First-principles data

formula & symmetry & system & theory & remark & V/N [Å³/atom] & measured \\
\hline
dimolybdenum trioxide (Mo$_2$O$_3$) & R-3c, #167 & ε_[11-20] = -2%, uniaxial & PBEsol & - & 10.2 & - \\
BiSnPS6 & R3 & -1.5% biaxial strain in the (0001) plane & r2SCAN+D3(BJ) & - & 21.6 & - \\
Mo2 Nb1 Se4 Te2 & P-6m2, #187 & ε_[11-20] = -0.8%, uniaxial & rev-vdW-DF2 & - & 23.0 & - \\
stannic selenide (SnSe$_2$) & R-3m, #166 & ε_[11-20] = +2%, uniaxial & r2SCAN+D3(BJ) & - & 27.0 & unstrained SnSe2 (P-3m1): volume = 25.74 Å³/atom (diffraction) \\
WRu3CoSi5 & P4mm & -2.4% biaxial strain in the (001) plane & r2SCAN & - & 12.0 & - \\
ScFeCo & Imma & - & r2SCAN & - & 14.2 & - \\
F8 Hf1 Sn2 & C2/m, #12 & (001) plane strained biaxially by -1.5% & rev-vdW-DF2 & - & 16.9 & - \\
Al3 Cr1 Ni2 & P4/mmm, #123 & (001) plane strained biaxially by -2% & MACE-MPA-0 (machine-learned potential) & not the ground state & 12.6 & - \\
Nb1 S2 Se2 Sn1 & P-3m1, #164 & - & r2SCAN+rVV10 & - & 22.5 & - \\
cobalt metastannate (CoSnO$_3$) & R-3, #148 & - & BEEF-vdW & - & 11.9 & - \\
rock-salt tantalum(IV) carbide & Fm-3m, #225 & - & LAK & - & 11.3 & volume = 11.04 Å³/atom (diffraction) \\
LiBi & P4/mmm & - & TPSS & - & 23.3 & - \\
Nb2Ti3V4 & P-3m1 & -1% biaxial strain in the (0001) plane & PET-OMat-S (machine-learned potential) & - & 15.7 & - \\
Co9 Fe1 Pd2 & P3m1, #156 & - & HSE03 & - & 12.8 & - \\
ordered MgSn$_{0.75}$Ge$_{0.25}$P$_2$ & P1, #1 & - & r2SCAN & - & 24.2 & - \\
CsRbCu2F6 & I422 & - & PET-MAD-S 1.6 (machine-learned potential) & - & 15.3 & - \\